Simulation summary

formula; space group; system; theory; remark; result; measured
In2GaBAs4; Pmm2, orthorhombic; -; r²SCAN; -; "a-axis length 3.965 angstrom; cell length b 7.949 angstrom; cell length c 5.813 angstrom; volumetric mass density 5.527 g/cm^3; ⟨dNN⟩ 2.333 angstrom"; -
Ti2Se3; R-3c, rhombohedral; (0001) in-plane biaxial strain of +1%; MACE-MPA-0 (machine-learned potential); -; frequency of the lowest Γ-point optical mode (negative values denote imaginary frequencies) 56.69 cm-1; -
Ni3Sn4; C2/m, monoclinic; +1.2% shear, axes [010] and [100]; PET-OMat-S (machine-learned potential); without LO-TO splitting; ω_max(Γ) 239 cm-1; -
Mg2YPd3; P4/mmm, tetragonal; -; PBEsol; -; ρ(300 K) 10.0 μΩ·cm; -
FeGa2S4; P-42m; -; PBEsol; not the ground state; compression modulus 54 GPa; -
TiCu3; Pmmn; -1.5% uniaxial strain along [100]; HSE12; without LO-TO splitting; ω_max(Γ) 268 cm-1; -
half-Heusler lithium zinc arsenide; -; pressurized to 1.5 GPa; PBEsol; -; computed E_gap 0.80 eV; LiZnAs (F-43m) at ambient pressure: band gap 1.51 eV
wurtzite cadmium oxide; -; [1-100] axis strained by +2%, remaining dimensions unchanged; r²SCAN; without LO-TO splitting; ω_max(Γ) 424 cm-1; unstrained CdO (rocksalt, Fm-3m): highest zone-centre phonon 262 cm⁻¹ (infrared measurements)
silver aluminum selenide (AgAlSe2); P3m1, trigonal; -1.5% uniaxial strain parallel to [1-100]; GW (G₀W₀@HSE06); -; computed E_gap 2.18 eV; unstrained AgAlSe2 (I-42d): band gap 2.55 eV
orthorhombic bismuth sulfide; -; -2.4% uniaxial strain parallel to [001]; rVV10; -; "elastic strain energy 2.482 meV atom⁻¹; uniaxial stress (+ tensile, − compressive) -1.279 GPa"; -
Ga2Se2Te; I41md, tetragonal; -; DSH; -; computed E_gap 3.05 eV; -
RaSrBr4; R-3m, rhombohedral; (0001) in-plane biaxial strain of +2%; TASK; -; computed E_gap 7.03 eV; -
CaZn2WO6; R3, rhombohedral; -; GAM; -; computed minimum direct band gap 3.138 eV; -
MgMnC2O6; R-3; -0.5% biaxial strain in the (10-10) plane; LDA; -; magnetization M 0.50 μB/atom; -
CaTlSbBr6; P312; -; LDA; doubtful: it includes the strain energy of another functional's geometry; formation energy per atom -1.38 eV/atom; -
Cr3N; P6322, hexagonal; (0001) in-plane biaxial strain of -4.5%; GAM; -; cell volume per atom 9.7 Å3/atom; -
CsLiCdTe2; I-4m2, tetragonal; -; LDA; doubtful: it includes the strain energy of another functional's geometry; formation energy per atom -0.88 eV/atom; -
Cd3Hg2Se5; R3m, rhombohedral; -; evGW0@r2SCAN; -; computed minimum direct band gap 0.523 eV; -
Sn3Ge2; R3m; -; r2SCAN+D3(BJ)-ATM; -; cell volume per atom 29.8 Å3/atom; -
ZnGa3N4; P-43m, cubic; -; HSE06; -; cell volume per atom 11.5 Å3/atom; -
KRbCl2F2; Cmcm, orthorhombic; -; r²SCAN; -; electron band mass 1.72 m₀; -
Sc6In2CN; Fm-3m, cubic; -; PBEsol; -; compression modulus 110 GPa; -
Zr3S5Se; Cm, monoclinic; -; r2SCAN+D3(BJ); -; "volumetric mass density 4.071 g/cm^3; ⟨dNN⟩ 2.566 angstrom; a-axis length 13.45 angstrom; cell length b 3.690 angstrom; cell length c 8.711 angstrom; lattice parameter β (conventional cell) 104.4 °"; -
VWNbRu; F-43m, cubic; -; r²SCAN; without LO-TO splitting; ω_max(Γ) 247 cm-1; -